First-principles data

## Zr2N2Te (Immm)
DFT-LDA results
calculated band gap: 0.24 eV

## Co3VSe6 (R-3)
GGA-PBEsol results
volume: 16.8 Å3/atom

## HfAc2N2Te2 (I4/mmm)
mBEEF results
volume: 25.3 Å3/atom

## corundum-type divanadium trioxide, at 6 GPa
r²SCAN results
ΔV/V_0: -2.432 %

## SnU (R-3m), +0.8% uniaxial strain along [0001]
HSE results
remark: doubtful: it relaxed to a cell whose proportions differ from the given one's by over 8%
net magnetization: 1.08 μB/atom

## cadmium aluminum selenide (I-4), on the lattice of CdAl2S4
HSE06@PBE results
calculated lowest direct bandgap: 3.287 eV
observed: unstrained CdAl2Se4 (I-4): band gap 3.08 eV (13 K, optical energy gap)

## W3Si2 (P4/mbm)
GGA-PBEsol results
DOS within ~0.2 eV of E_F: 0.560 states/eV per atom
Hill shear modulus: 87.71 GPa
Hill Young's modulus E_H: 237.2 GPa
c11: 340.9 GPa
c12: 245.9 GPa
c13: 224.5 GPa

## In2SnP (P63/mmc)
DFT-LDA results
DOS within ~0.2 eV of E_F: 0.401 states/eV per atom

## Ga3AlPAs2Sb (P1)
r²SCAN results
directional harmonic mean hole mass ⟨1/m_h*⟩⁻¹: 0.170 m₀

## HfPbCs2Se4 (P2/m)
GGA-PBEsol results
electron effective mass: 0.49 m₀

## ordered In0.5Al0.5N (Pca2_1)
PBE0 results
calculated band gap: 3.40 eV
observed: In0.5Al0.5N (alloy, wurtzite, P63mc): optical gap 2.56 eV (film, sputtered on sapphire, degenerate n-type 10^20-10^21 cm-3, Burstein-Moss shifted)

## Hf3ZrS8 (R-3m), +3.6% uniaxial strain along [1-100]
HSE06+D3 results
volume: 23.9 Å3/atom

## PtRhMo2 (Cmmm), +6.75% shear strain between [100] and [010]
LAK results
DOS within ~0.2 eV of E_F: 0.666 states/eV per atom
mean magnitude of the group velocity on the Fermi surface: 5.025 10⁵ m/s
E_strain: 37.62 meV per atom
shearing stress: 11.56 GPa

## Ni7Rh (Fm-3m), -1.6% biaxial strain in the (001) plane
r²SCAN results
calculated band gap: 0.00 eV

## Nb4NaK3O12 (Im-3m), -3.6% biaxial strain in the (111) plane
GGA-PBEsol results
remark: doubtful: the result may have an error that comes from the set-up or the analysis
electron effective mass: 0.37 m₀

## LaLuO3 (P3m1), -0.8% biaxial strain in the (11-20) plane
GGA-PBEsol results
directional harmonic mean hole mass ⟨1/m_h*⟩⁻¹: 1.148 m₀
E_strain: 0.999 meV per atom
average in-plane stress (σ_xx + σ_yy)/2 (tensile > 0): -1.237 GPa

## indium orthoniobate (P2/c), +2% biaxial strain in the (001) plane, other dimensions held
GGA-PBEsol results
remark: doubtful: two programs disagree under PBEsol
E_strain: 10.51 meV per atom

## TaY2N3O (Immm)
r²SCAN results
remark: doubtful
electron effective mass: 0.26 m₀

## CdCuAgSiSe4 (I-4)
PET-OMat-S (machine-learned potential) results
bulk elastic modulus: 54 GPa

## WSe3O12 (C2), +2% uniaxial strain along [001]
GGA-PBEsol results
volume: 9.9 Å3/atom

## CoAsS3 (C2/m)
DFT-LDA results
DOS within ~0.2 eV of E_F: 0.063 states/eV per atom

## C7H9N (Fdd2), at 2 GPa
HSE06+D3 results
calculated lowest direct bandgap: 5.302 eV

## C4H6I2N2Zn (Cmcm)
DFT-LDA results
calculated band gap: 3.68 eV

## SnLi8SiO8 (Amm2)
RS-DDH results
calculated lowest direct bandgap: 6.742 eV

## Cr3Sn (Pm-3n)
GGA-PBEsol results
DOS within ~0.2 eV of E_F: 0.919 states/eV per atom
Hill shear modulus: 97.67 GPa
Hill Young's modulus E_H: 254.9 GPa
c11: 365.6 GPa
c12: 143.3 GPa
c44: 89.61 GPa

## Au2Na2Rb2SbP (Pm)
rev-vdW-DF2+U results
calculated band gap: 0.49 eV

## MnK2GeF6 (R-3), spins parallel
HSE results
calculated band gap: 4.09 eV

## W2TaC (Cmmm)
vdW-DF3-opt1 results
volume: 14.1 Å3/atom

## Be2HgMgTe4 (R3m)
MACE-MPA-0+D3(BJ) (machine-learned potential) results
formation energy: -0.28 eV/atom

## TiTe3Se (Ama2)
HSE results
formation energy: -0.53 eV/atom

## La4PTe3 (I4/mmm)
PET-OMat-S (machine-learned potential) results
formation energy: -1.59 eV/atom

## ordered Ga0.5Al0.5N (Pmm2)
r²SCAN results
theoretical density: 4.745 g/cm³
nearest-neighbor distance averaged over all atoms: 1.910 angstrom
a-axis length: 3.140 angstrom
unit cell dimension b: 3.140 angstrom
lattice constant c: 13.28 angstrom
⟨d_NN⟩ (N site, 4-fold coordination): 1.921 angstrom